Computed values

1. body-centered cubic wolfram: HSE06 Poisson's ratio from the Hill-averaged bulk and shear moduli 0.299, polycrystalline P-wave velocity 5.243 km s⁻¹, speed of sound (shear waves, polycrystal) 2.805 km s⁻¹, Debye temperature from elastic constants 371.6 K; vs measured: Poisson's ratio = 0.28 (bulk), longitudinal speed of sound = 5200 m/s, or 5.2 km/s (typical value), transverse speed of sound = 2.865 km/s (bcc, polycrystal, powder-sintered, density 18.780 g/cm3), Debye temperature = 400 K (compiled low-temperature limit)
2. (0 0 1)-oriented Ta4Mo surface (I4/mmm), 8.2-Å-thick slab: HSEsol computed band gap Eg 0.00 eV
3. ZrNi5As (P4/mmm), neutral As vacancy (V_As), vs. pure elements, 28 atoms/cell: HSE06 (remark: doubtful: it includes the strain energy of another functional's geometry) defect formation energy 2.20 eV
4. Hf4ZrS4Se6, Sb at the Se position (Sb_Se) (site 4 of 6) in a sheet, 16.7% Sb doping: HSE06 computed E_LUMO − E_HOMO 0.000 eV
5. SrMg6La5 (Immm): r2SCAN+SOC electronic DOS in a window of about ±0.4 eV centered on the Fermi energy 1.001 states/eV per atom
6. hexagonal zinc thioindate (P63mc), 2D sheet, 1L nanosheet: HSEsol (remark: doubtful) valence band maximum below the vacuum level 6.98 eV
7. β-CsBiS2 (P21/c), (001) surface, 7.2 Å film: HSE12s electron affinity (EA) 2.19 eV
8. MgZn2HgSTe3 (Amm2): PET-MAD-S 1.6 (machine-learned potential) atomic volume 28.9 Å³/atom
9. Ga3Al3PSb5 (Pmm2), Sn at the Sb position (Sn_Sb) (site 4 of 5), 1/10 substitution: r2SCAN+rVV10 substitutional energy 0.98 eV
10. (0 1 0)-oriented HfMoSb4 surface (Cm), 7.2-Å-thick slab: r²SCAN average nearest-neighbour interatomic distance 2.791 Å, film thickness measured between the outermost atomic centers 5.942 Å, minimum nearest-neighbour distance 2.663 Å
11. Ru2GeSi (Fm-3m), (110) surface, 8.4 Å film: TM computed band gap Eg 0.00 eV; vs measured: bulk RuSi0.5Ge0.5 (alloy, P213): band gap = 0.2 eV (electrical transport)
12. Cd8SSe2Te5 (Pmm2): SCAN computed width of the largest electronic gap close to EF 0.633 eV, computed E_LUMO − E_HOMO 0.633 eV
13. (0 0 1)-oriented ordered Ge0.5Si0.5O2 surface (P21/c), 9.4-Å-thick slab: HSE06@PBE computed minimum direct band gap 4.574 eV
14. Fe3Co2 (I4/mmm), neutral Co-on-Fe antisite defect (Co_Fe) (next to 8 Co), supercell of 25 atoms: PBEsol electronic DOS in a window of about ±0.4 eV centered on the Fermi energy 0.821 states/eV per atom, spin polarization near the Fermi level -50.89 %, M_tot per cell 55.51 Bohr magnetons, maximum site-projected spin moment 2.706 Bohr magnetons
15. ordered ReS1.5Te0.5 (P-1), I at the S position (I_S) (site 2 of 3), 1/18 substitution: LDA M_tot per cell 1 Bohr magnetons, maximum site-projected spin moment 0.416 Bohr magnetons
16. L12 PuPd3 (Pm-3m), (111) surface, 4.7 Å film: r²SCAN surface energy σ 1.58 J/m²